## cubic copper (Cu) (space group Fm-3m, cubic), (13 11 -1) surface, vicinal to (110), no surface reconstruction
LDA on rescaled PBEsol geometries results
remark: not checked against measurements
vacuum work function: 4.7 eV

## orthorhombic rhodium silicide (RhSi) (space group Pnma, orthorhombic), (1 0 2) slab, outer planes as cut: Si/Rh/Rh/Si at depths of 0.0/0.6/1.1/1.7 Å, axes: 5.6 × 3.1 × 6.4 Å
RPBE//rev-vdW-DF2 results
remark: not checked against measurements
vacuum work function: 4.6 eV

## cubic cobalt disilicide (CoSi2) (space group Fm-3m, cubic), (3 1 1) slab, outer planes as cut: Co/Si/Si/Co at depths of 0.0/0.4/1.2/1.6 Å
optB88-vdW//rev-vdW-DF2 results
remark: not checked against measurements
vacuum work function: 4.4 eV
lab value: CoSi2 (Fm-3m): work function 4.4 eV (approximate mid-value of reported values)

## hexagonal ruthenium (Ru) (space group P6_3/mmc, hexagonal), (10-12) slab, vicinal surface without reconstruction, (10-11) terraces ending in two closely spaced planes, edge termination ranked second in stability by PBEsol, whose most undercoordinated atom is 7-coordinate Ru
RPBE on rescaled PBEsol geometries results
remark: not checked against measurements
vacuum work function: 4.3 eV
lab value: Ru (hcp, P63/mmc): work function 4.71 eV (298 K)

## PtSi (space group Pnma), (111) surface, outer planes as cut: Pt/Si/Pt/Si2 at depths of 0.0/0.8/1.1/1.2 Å, axes: 5.7 × 3.6 × 6.0 Å
optB88-vdW//rev-vdW-DF2 results
remark: not checked against measurements
vacuum work function: 5.2 eV
lab value: PtSi (Pnma): work function 5.4 eV (300 K)

## Rh2Si (space group Pnma), (101) surface, outer planes as cut: Si/Rh/Rh/Rh at depths of 0.0/0.2/0.5/0.7 Å, number 2 by rising energy of 2 such terminations, which differ deeper down, axes: 5.5 × 3.9 × 7.4 Å
r²SCAN+rVV10//rev-vdW-DF2 results
remark: not checked against measurements
vacuum work function: 4.9 eV

## hexagonal vanadium disilicide (VSi2) (space group P6_222, hexagonal), (10-12) slab, outer planes as cut: Si2/Si/VSi/V at depths of 0.0/0.4/0.8/1.2 Å
rev-vdW-DF2 results
remark: not checked against measurements
vacuum work function: 4.9 eV
lab value: VSi2 (P6422): work function 4.63 eV (photoemission in ultrahigh vacuum)

## RuAl (space group Pm-3m), (210) surface, outer planes as cut: Ru/Al/Ru/Al at depths of 0.0/0.7/1.3/2.0 Å
RPBE//rev-vdW-DF2 results
remark: not checked against measurements
vacuum work function: 4.3 eV